DFT results

GaTe, sheet by HSE06@PBE -> valence band maximum below the vacuum level 5.7 eV
MoS2Se2Ti (P3m1, #156) by PBE+D3(BJ) (remark: doubtful) -> density of states within about 0.2 eV of the Fermi energy 0.199 states/eV per atom
Ba2MnO3F (P4/nmm) by PBE+U -> formation energy -3.0 eV atom⁻¹
PbSSnTe (Pmm2, #25), (001) biaxial strain, ε_∥ = +1%, ε_⊥ = 0 by DFT (LDA) -> ΔE vs. the undeformed cell 1.995 meV/atom, ⟨σ_∥⟩ (tension positive) 1.117 GPa
O8SiSnZr2 (I-4m2, #119), (001) in-plane biaxial strain of +2% by DFT (PBE) -> a-axis lattice constant 6.939 Å, cell length c 6.357 Å, volumetric mass density 4.961 g/cm³, mean nearest-neighbour (NN) spacing 1.866 Å, min. Sn–1NN distance 1.944 Å, d_max from Sn to its first coordination shell 1.944 Å
S5Ta2 (I4/mmm, #139) by RPBE (remark: doubtful: it includes the strain energy of another functional's geometry) -> formation energy -0.5 eV atom⁻¹
Br4CaCd (P2/m, #10), uniaxial strain ∥ [001]: +1.5% by PET-OMAD-S+D3(BJ) (machine-learned potential) -> cell volume per atom 28 Å3/atom
α-quartz-type ferric phosphate by DFT (PBEsol) (remark: not the ground state) -> a-axis lattice constant 5.107 Å, cell length c 11.31 Å, volumetric mass density 2.941 g/cm³, mean nearest-neighbour (NN) spacing 1.595 Å, min. P–1NN distance 1.542 Å, d_max from P to its first coordination shell 1.545 Å [experimental value: a = 5.04 Å (quartz type (C8)), density 3.05 g/cm³ (α)]
Mg2SnZnO4 (I4mm) by DFT (PBEsol) (remark: doubtful) -> hole effective mass (harmonic mean over directions) 1.473 mₑ
LuScTa2O8 (P2) by rSCAN -> calculated band gap 4.6 eV
C2Hf2NTi (P-3m1, #164) by DFT (PBEsol) -> ρ × λ parallel to the c axis 25.25 10⁻¹⁶ Ω m²
B20 CoSi (P213) by PET-OMat-S (machine-learned potential) -> cell volume per atom 11 Å3/atom
MoSeTe, atomically thin sheet, +1.2% in-plane biaxial strain by DFT (LDA) (remark: doubtful) -> EA 4.5 eV
HfSi5N8 (Pm) by GLLB-SC -> calculated minimum vertical band gap 5.083 eV
wurtzite gallium antimonide by DFT (LDA) -> bulk modulus K 53 GPa [experimental value: GaSb (F-43m): bulk modulus 57 GPa]
LuN2Y (P4/mmm, #123) by DFT (PBE) -> cell volume per atom 14 Å3/atom
AlIn3N4 (Pm, #6), uniaxial strain ∥ [100]: -1% by GFN1-xTB (tight binding) -> ΔE vs. the undeformed cell 0.567 meV/atom, stress along the uniaxial loading direction (positive for tension) -1.096 GPa
AsBInSb (R3m, #160) by MACE-MPA-0 (machine-learned potential) -> cell volume per atom 24 Å3/atom
Cd3Li (Pm-3m, #221) by PET-OMat-S (machine-learned potential) -> cell volume per atom 21 Å3/atom
Sb2Sn3Te6 (C2/m, #12), (010) in-plane biaxial strain of +0.5% by DFT (PBE) -> calculated band gap 0.0 eV
CuAu-ordered InGaSb2 (P-4m2) by DFT (r2SCAN) -> G_VRH 26.15 GPa, E_VRH 66.11 GPa, elastic tensor component C11 84.78 GPa, elastic tensor component C12 20.07 GPa, elastic tensor component C13 34.54 GPa, elastic tensor component C33 72.31 GPa
Al3Ga2InN6 (P3m1, #156) by DFT (PBEsol) -> cell volume per atom 12 Å3/atom
Hf4MoSi8W3 (Pm, #6) by MACE-MPA-0 (machine-learned potential) (remark: doubtful: it relaxed to a cell whose proportions differ from the given one's by over 8%) -> bulk modulus K 186 GPa
Hf3Si3N8 (Pm) by MACE-MPA-0 (machine-learned potential) -> formation energy -1.2 eV atom⁻¹
TaNbSe5 (Cm), -3% uniaxial strain along [001] by DFT (PBE) -> calculated band gap 0.4 eV
α-quartz germania, (11-20) in-plane biaxial strain of +0.75% by DFT (PBE) -> cell volume per atom 15 Å3/atom [experimental value: unstrained GeO2 (P3121): volume 13.54 Å³/atom (298 K, diffraction)]
θ-Al2Cu (I4/mcm, #140) by DFT (PBEsol) -> formation energy -0.2 eV atom⁻¹ [experimental value: formation enthalpy -9.75 kcal/mol (298 K)]
AuCoFePd (Pmmm, #47), under +4.5% shear between [001] and [100] by EAM (force field) -> ΔE vs. the undeformed cell 6.472 meV/atom, stress in shear 3.381 GPa
Ag2AlLi (Fm-3m, #225), fixed LiAg2In cell by PBE+D3(BJ) -> density of states within about 0.2 eV of the Fermi energy 0.289 states/eV per atom, average Fermi velocity 11.86 10⁵ m/s
Li4MgO4Pb (C2/m, #12) by MACE-MPA-0 (machine-learned potential) -> lowest q = 0 optical phonon frequency ν_opt (minus sign if imaginary) -112.2 1/cm
PbPt6Si2 (P-62m, #189) by DFT (PBEsol) -> density of states within about 0.2 eV of the Fermi energy 0.218 states/eV per atom
GaIn3N4 (P3m1, #156), uniaxial strain ∥ [0001]: -1.6% by PET-OMat-S (machine-learned potential) -> cell volume per atom 15 Å3/atom